Computed values

GGA-PBE run on Sn₂S₃Se (P3m1, #156) finished: m_h* (harmonic average over directions) = 0.722 m_e
GGA-PBE run on GeBi2Te4, sheet (remark: doubtful) finished: E_vac − E_CBM = 5.02 eV
GGA-PBE run on Ga₂PdAu (Fm-3m, #225) finished: N(E) within ~0.2 eV of E_F = 0.302 states/eV per atom, average v_F = 9.125 10⁵ m/s
PBE+D3(BJ) run on alpha-MgCl2 (R-3m), +2% biaxial strain in the (0001) plane finished: lattice strain perpendicular to the (0001) planes = -1.305 %
DFT-LDA run on YGa2 (P6/mmm), +3% uniaxial strain along [0001] finished: N(E) within ~0.2 eV of E_F = 0.396 states/eV per atom, average v_F = 6.547 10⁵ m/s, total energy per atom referenced to zero strain = 3.767 meV atom⁻¹, uniaxial normal stress (compression negative) = 2.616 GPa
GGA-PBEsol run on HgCd₅Se₆ (Cm, #8), uniaxially strained by +2.4% along [100], zero transverse strain finished: mean distance to the closest neighbouring atom = 2.656 angstrom, shortest Se nearest-neighbour distance = 2.653 angstrom, d_max from Se to its first coordination shell = 2.686 angstrom
DFT-LDA run on Cu₂Mg₃O₄Cl₂ (I4/mmm, #139), P = 6 GPa finished: N(E) within ~0.4 eV of E_F = 0.144 states/eV per atom
PET-OMAD-S (machine-learned potential) run on AlZnAg₄La₂ (R-3m, #166) finished: ΔE_f = -0.16 eV/atom
GGA-PBE run on WTaSe₄, 2D sheet, +1% in-plane uniaxial strain perpendicular to the shortest lattice vector finished: N(E) within ~0.2 eV of E_F = 0.532 states/eV per atom, total energy per atom referenced to zero strain = 0.881 meV atom⁻¹, uniaxial membrane stress (negative in compression) = 0.900 N/m
PBE+D3(BJ) run on Ga₆Te₃Se₂S, 2D sheet finished: electron band mass = 0.30 m_e
HSE06@PBE run on LaYO3 (P3m1), at 5 GPa finished: calculated band gap = 5.89 eV
rev-vdW-DF2 run on ZnSnO2 (P4/nmm) finished: ΔE_f = -1.30 eV/atom
r²SCAN run on Co₂TiZrSb₂ (P-4m2, #115) finished: ΔE_f = -0.71 eV/atom
WC run on TaC (F-43m) finished: V/N = 13.8 A^3/atom [lab value: TaC (Fm-3m): volume = 11.04 Å³/atom (diffraction)]
GGA-PBE run on CuFe₂CrTi₄ (R3m, #160) finished: V/N = 13.5 A^3/atom
TPSS run on YScBN3 (Pm) finished: calculated direct band gap = 1.110 eV
PET-OMat-S (machine-learned potential) run on GeSn₇ (P-43m, #215), +0.8% uniaxial deformation along [110] finished: total energy per atom referenced to zero strain = 0.295 meV atom⁻¹, uniaxial normal stress (compression negative) = 0.380 GPa
GGA-PBEsol run on gamma-silver sulfoiodide finished: electron band mass = 0.18 m_e
GGA-PBE run on Ag3CuAl8 (C222), -1.6% biaxial strain in the (001) plane finished: V/N = 16.9 A^3/atom
PET-OMAD-S (machine-learned potential) run on BiBa₂ (I4/mmm, #139), biaxial ε_∥ = +2%, (001) plane finished: total energy per atom referenced to zero strain = 4.162 meV atom⁻¹, average in-plane stress (tensile positive) = 0.752 GPa
GGA-PBEsol run on CoNiCu (Imm2), +2.4% shear strain between [010] and [100] finished: N(E) within ~0.2 eV of E_F = 1.185 states/eV per atom, average v_F = 2.302 10⁵ m/s, spin polarisation near the Fermi level = -74.13 %, max. atomic spin moment m_s = 1.645 μB, total energy per atom referenced to zero strain = 2.517 meV atom⁻¹, τ = 3.159 GPa
MACE-MPA-0 (machine-learned potential) run on scandium orthoniobate (Pmn2₁, #31) finished: ΔE_f = -3.05 eV/atom
GGA-PBE run on PdNa₂C₂ (P-3m1, #164), biaxial ε_∥ = -1%, (0001) plane finished: V/N = 18.1 A^3/atom
HSE run on Zn₂SSe (P3m1, #156) finished: calculated band gap = 2.74 eV